DFT (PBE) gives MoSi2-type OsAl2 (biaxially strained by -1.6% in the (001) plane) a lattice constant a of 3.133 Å and a lattice constant c of 8.441 Å. Experiment gives unstrained OsAl2 (MoSi2 type, I4/mmm) a = 3.162, c = 8.302 Å.
LDA (VWN) gives CdCl2-type nickel iodide (remark: not the ground state) a net moment of 0.6 μB per atom.
HSE06@PBE gives Tl2InGaSe4 in I-42m a calculated band gap of 1.1 eV.
DFT (PBEsol) predicts that a neutral O vacancy in cuprite-type Ag2O in Pn-3m (48-atom cell, O-rich) has a defect formation energy of 0.5 eV.
DFT (PBEsol) gives a neutral Si vacancy (site 5 of 5) in Ge6Si5C in P3m1 (36-atom cell) a mean outward shift of the defect site's first shell of neighbours of -0.431 Å and a largest shift of a host atom of 0.501 Å.
DFT (PBE) predicts that carbon incorporated on the nitrogen sublattice (C(N)) (next to 1 P) in TiPN3 in Amm2 (1 out of 18) has a net spin moment of the cell of 1 μB and a largest spin moment on one atom of 0.242 μB.
RPBE predicts that a neutral cerium vacancy (V(Ce)) in CeCo2Si2 in I4/mmm (calculated in a cell of 25 atoms) has a density of states within about 0.4 eV of the Fermi level of 1.237 states/eV per atom.
GFN1-xTB (tight binding) predicts that a sheet of Mo3Se4S2 (remark: doubtful: the cell and its end members may not have kept one structure) has an energy of mixing from MoSe2 and MoS2 as such sheets of -13.15 meV/atom.
revPBE gives a neutral Ga-on-In antisite (next to 4 Sb) in In3Ga2P3Sb2 in Cm (30-atom cell) a calculated gap between filled and empty levels of 0.071 eV.
DFT (LDA) predicts that Se substituting for Te (site 2 of 5) in Li2SiMoTe6 in Cm (1 in 18) has a calculated gap between filled and empty levels of 0.199 eV.
DFT (PBEsol) predicts that a neutral nitrogen vacancy (V(N)) (next to 2 Ge and 1 Si) in Ge3Si3N8 in R3 (calculated in a cell of 28 atoms) has a mean outward shift of the defect site's first shell of neighbours of -0.102 Å and a largest shift of a host atom of 0.282 Å.
DFT (PBE) gives a neutral interstitial fluorine atom (F(i)) in Ga4P3N in P-43m (32-atom supercell, referenced to the pure elements) a defect formation energy of -1.2 eV.
PBE+D4 predicts that a (11-20)-oriented AlGaO3 surface in R3c (thickness t = 9.7 Å) has an ionization potential of 7.0 eV.
optB88-vdW predicts that a 2D form of WMoS2Se2 in Cm (layer number N = 1) has a calculated band gap of 1.6 eV. In the lab, WMoS2Se2 (alloy, P63/mmc) shows an optical gap of 1.74 eV (nanostructure, UV-Vis absorbance).
hybrid DFT (HSE06) predicts that lead incorporated on the indium sublattice (Pb(In)) in 2H-copper indium oxide in P6_3/mmc (1 out of 8) (remark: doubtful) has a net spin moment of the cell of 0.500 μB and a largest spin moment on one atom of 0.089 μB.
WC predicts that a (11-20)-oriented wurtzite zinc selenide surface in P6_3mc (thickness t = 8.0 Å) has an ionization potential of 5.9 eV. Experiment gives ZnSe (F-43m) an ionisation energy of 6.82 eV (vacuum-cleaved surface).